DFT results

With PET-OMAD-S (machine-learned potential), we obtain for trigonal In2LaN3 in P-3m1 (ordered, space group P-3m1, 33% unlike pairs) an average volume per atom of 14 Å³ per atom. With PBE, we obtain for trigonal AlGa2N3 in P3m1 an average volume per atom of 11 Å³ per atom. Calculations on 6H-SiC in P63mc with WC yield an average volume per atom of 11 Å³ per atom. Experimentally, it has a volume of 10.36 Å³/atom (6-layer polytype, diffraction). Calculations on trigonal BiMgCsH6 in P3m1 with r²SCAN+D3(BJ) yield an average volume per atom of 19 Å³ per atom. With PET-OMat-S (machine-learned potential), we obtain for orthorhombic CoRhRu in Imm2 an average volume per atom of 13 Å³ per atom. Calculations on rhombohedral InY3N4 in R-3m (-0.8% [0001] uniaxial strain) with PBEsol yield an average volume per atom of 14 Å³ per atom. Calculations on CuPt-ordered Ga2PAs (+0.8% [0001] uniaxial strain) with GFN1-xTB (tight binding) yield an average volume per atom of 23 Å³ per atom. With PBEsol, we obtain for InGa2AlO6 in R3 (+1.5% uniaxial strain along [0001]) an average volume per atom of 10 Å³ per atom.